PBEsol gives ordered Y$_{3}$Sc$_{0.5}$Al$_{0.5}$N$_{4}$ [C2/m] (biaxial ε$_{∥}$ = -1%, (001) plane) a cell volume per atom of 13 Å3/atom. LDA predicts that YNi$_{5}$ [P6/mmm] (remark: doubtful) has a cell volume per atom of 13 Å3/atom. Measurements on it find a volume of 13.58 Å³/atom (diffraction). PET-OMat-S (machine-learned potential) predicts that SnSi$_{5}$Ge$_{6}$ [P3m1] has a cell volume per atom of 23 Å3/atom. PBEsol predicts that Cd$_{3}$SeTe$_{2}$ [I-4m2] has a cell volume per atom of 32 Å3/atom.